We ran DFT (r2SCAN) on Sc3MnCo2 [P4/mmm] and found that its formation energy from the elements is -0.22 eV/atom. We ran r²SCAN0 on V2C [Pbcn] and found that its formation energy from the elements is -0.63 eV/atom. Measurements on V2C (phase not stated) find a formation enthalpy of -147.28 kJ/mol (298 K). When CaV4O10 [Pmm2] is calculated with DFT (r2SCAN), the formation energy from the elements is -2.71 eV/atom. We ran HSEsol on Co2VGa [Fm-3m] and found that its formation energy from the elements is -0.32 eV/atom. Experimentally, Co2VGa (Fm-3m) has a formation enthalpy of -113.6 kJ/mol (powder, 298 K, high-temperature direct synthesis calorimetry). When Ca5Ge2As [I4/mcm] is calculated with DFT (r2SCAN), the formation energy from the elements is -0.91 eV/atom. We ran DFT (r2SCAN) on BaPtIO6 [P312] and found that its formation energy from the elements is -1.07 eV/atom. When La4YN4 [C2/m] is calculated with DFT (r2SCAN), the formation energy from the elements is -1.44 eV/atom. We ran DFT (r2SCAN) on BaTaNiS3 [P21/m] and found that its formation energy from the elements is -1.37 eV/atom.